DFT results

[HSE06] Mo3Rh5 (space group Amm2) (remark: doubtful: the average over energy may be far from the value at the Fermi level itself, and can even change the other way): density of states within about 0.2 eV of the Fermi energy = 0.499 states/eV per atom
[r2SCAN] Os₂SrO₆ (space group P3̄1m, trigonal) (remark: doubtful): formation energy = -1.60 eV atom⁻¹
[MACE-MPA-0 (machine-learned potential)] TaLaMg₂O₆ (space group C2/m, monoclinic): formation energy = -3.01 eV atom⁻¹
[HSE06] Pt₂SeS (space group Fmmm, orthorhombic), uniaxial [100] strain of -1.5%: theoretical minimum vertical band gap = 1.429 eV, energy difference ΔE with respect to the unstrained lattice = 2.109 meV per atom, uniaxial stress (tension positive) = -2.234 GPa
[PBEsol] InScAg₂S₄ (space group I4̄, tetragonal), +3.6% shear deformation between [001] and [100]: static k value = 10.2
[LDA] GaPtV (space group P6̄2m, hexagonal): density of states within about 0.2 eV of the Fermi energy = 1.118 states/eV per atom, largest local spin magnetic moment μ_spin = 0.001 μB, electron spin polarization in an energy window around EF = 23.00 %
[HISS+SOC] Rb4TeSe (space group P4/mmm): lowest ω_opt(Γ) (< 0 if imaginary) = 47.48 cm^-1
[MACE-MPA-0 (machine-learned potential)] ZrAl₂BaO₆ (space group P3̄m1, trigonal): volume per atom = 13.2 Å³/atom
[MS0] rock-salt SnSe (space group Fm-3m): volume per atom = 26.8 Å³/atom; vs measured: volume 27.27 Å³/atom (diffraction)
[PBEsol] Sn₈PtIn₃ (space group Pm3̄m, cubic): formation energy = -0.04 eV atom⁻¹
[rev-vdW-DF2] Mg2Pb3S3Se2 (space group R-3m): theoretical band-gap energy = 0.58 eV
[r2SCAN+SOC] Ir₂ZrCa (space group P4/mmm, tetragonal), -1.5% equibiaxial strain in (001): energy difference ΔE with respect to the unstrained lattice = 7.404 meV per atom, average of the two in-plane principal stresses (tension taken as positive) = -3.933 GPa